[BLYP] orthorhombic InGa3P2As2 [Pmm2, orthorhombic], (001) in-plane biaxial strain of -0.5%: reciprocal of the direction-averaged inverse hole effective mass = 0.122 m_e
[SevenNet-0 (machine-learned potential)] rhombohedral Pb7S4Se3 [R-3m, rhombohedral], ε_[11-20] = -3%, uniaxial: strain energy per atom = 3.367 meV atom⁻¹, uniaxial stress σ (positive in tension) = -1.268 GPa
[GGA-PBE] hexagonal HfZrN2 [P-6m2, hexagonal], -3% (0001) biaxial strain, out-of-plane dimension fixed: DOS near EF (about ±0.2 eV) = 0.265 states/eV per atom
[MACE-MPA-0 (machine-learned potential)] Co3Pt3Al2 [Fmmm]: lowest zone-center optical phonon frequency (negative if imaginary) = 15.98 cm⁻¹
[r²SCAN] rhombohedral Li2BiNbO6 [R-3, rhombohedral], (0001) in-plane biaxial strain of +1%: reciprocal of the direction-averaged inverse hole effective mass = 2.106 m_e
[LDA] monoclinic Sb2BP2As [Cm, monoclinic]: V/N = 21.7 A^3/atom
[GGA-PBEsol] orthorhombic W3Mo2 [Fmmm, orthorhombic], -3% (001) biaxial strain, out-of-plane dimension fixed: average nearest-neighbour interatomic distance = 2.644 Å, smallest first-neighbour distance of molybdenum = 2.644 Å, longest center-to-vertex distance in the Mo coordination polyhedron = 2.694 Å
[PBE+D3(BJ)] trigonal ZrSSe [P3m1, trigonal]: lowest zone-center optical phonon frequency (negative if imaginary) = 114.9 cm⁻¹
[GGA-PBE] orthorhombic Pt4Pd2Si3 [Amm2, orthorhombic]: a = 3.572 Å, unit-cell edge length b = 11.02 Å, lattice constant c = 6.732 Å, ρ_calc = 13.51 g/cm³, average nearest-neighbour interatomic distance = 2.458 Å, smallest first-neighbour distance of silicon = 2.393 Å
[r²SCAN] wurtzite MgO [P6_3mc, hexagonal]: V/N = 11.7 A^3/atom; vs measured: MgO (Fm-3m): volume 9.28 Å³/atom (77 K, diffraction)
[LDA] CsBiSeTe [Pmm2]: V/N = 46.8 A^3/atom
[r²SCAN] tetragonal CSi9 [I-4m2, tetragonal] (remark: doubtful): DOS near EF (about ±0.2 eV) = 0.026 states/eV per atom
[revPBE] rhombohedral SrAl2HfO6 [R32, rhombohedral] (remark: doubtful): reciprocal of the direction-averaged inverse hole effective mass = 1.977 m_e
[revPBE+D3(BJ)] tetragonal CaTl2Si2 [P4mm, tetragonal], (110) in-plane biaxial strain of -0.5%: V/N = 28.4 A^3/atom
[rev-vdW-DF2] monoclinic SnGe3S2Se2 [Pm, monoclinic], ε_[010] = +1.2%, uniaxial: V/N = 23.2 A^3/atom
[GGA-PBE] monoclinic HfWMo2N4 [P2/m, monoclinic], [010], [100] shear strain component = +4.5%: average nearest-neighbour interatomic distance = 2.197 Å, smallest first-neighbour distance of tungsten = 2.187 Å, longest center-to-vertex distance in the W coordination polyhedron = 2.195 Å
[GGA-PBEsol] tetragonal Co6ZnGeC2 [P4/mmm, tetragonal], (001) in-plane biaxial strain of -1.6%: computed bandgap energy = 0.00 eV
[r²SCAN] monoclinic MgSc2GeO6 [P2_1/c, monoclinic], at 5 gigapascals: lowest zone-center optical phonon frequency (negative if imaginary) = 116.0 cm⁻¹, orientationally averaged electronic relative permittivity εr,∞ = 4.220, long-wavelength refractive index n∞ averaged over polarisation directions = 2.054
[GGA-PBEsol] tetragonal TiAu2 [I4/mmm, tetragonal]: V/N = 16.4 A^3/atom; vs measured: volume 16.74 Å³/atom (diffraction)
[PET-MAD-S 1.6 (machine-learned potential)] monoclinic PbNiCo2O4 [P2/m, monoclinic]: lowest zone-center optical phonon frequency (negative if imaginary) = -34.28 cm⁻¹
[GGA-PBE] tetragonal BaSrTi2O6 [I4mm, tetragonal] (remark: doubtful: the cell's symmetry or starting geometry may have kept it from a lower structure): V/N = 12.9 A^3/atom
[CHGNet 0.3.0 (machine-learned potential)] rhombohedral MnS [R-3m, rhombohedral]: V/N = 17.1 A^3/atom; vs measured: MnS (F-43m): volume 21.95 Å³/atom (diffraction)
[LDA] trigonal Ga4Te2SeS [P3m1, trigonal], (0001) in-plane biaxial strain of -2.4%: V/N = 25.0 A^3/atom
[PW91] monoclinic Ag2NiSn [Pm, monoclinic]: lowest zone-center optical phonon frequency (negative if imaginary) = 47.34 cm⁻¹
[GGA-PBE] cubic Ag2AuIn [Fm-3m, cubic]: computed bandgap energy = 0.00 eV
[PET-OMat-S (machine-learned potential)] orthorhombic Mn3Fe2RuAs3 [Amm2, orthorhombic], ε_[100] = +1.6%, uniaxial: V/N = 13.6 A^3/atom
[MACE-MPA-0 (machine-learned potential)] rhombohedral Cs2ZnSeSO6 [R-3m, rhombohedral], (0001) in-plane biaxial strain of -0.5%: V/N = 18.2 A^3/atom
[HSE03] hexagonal InTe [P6_3/mmc, hexagonal]: computed bandgap energy = 0.00 eV; vs measured: InTe (I4/mcm): band gap 0.22 eV (polycrystal, optical absorption)
[rev-vdW-DF2] tetragonal Zn2Ge3Sn3O8 [P4mm, tetragonal]: ρ_calc = 5.339 g/cm³, average nearest-neighbour interatomic distance = 2.097 Å, a = 3.806 Å, lattice constant c = 17.88 Å, ⟨d⟩ from the Ge site to its 4 NNs = 2.137 Å
[GGA-PBE] wurtzite GaN [P6_3mc, hexagonal] (remark: without LO-TO splitting): ω_max(Γ) = 653 cm⁻¹; vs measured: highest zone-centre phonon 692 cm⁻¹ (300 K, inelastic x-ray scattering)
[AM05] ZrSnO4, 2D sheet: electron affinity (EA) = 5.57 eV
[rev-vdW-DF2] hexagonal BSb [P6_3/mmc, hexagonal] (remark: doubtful): lattice constant c = 7.778 Å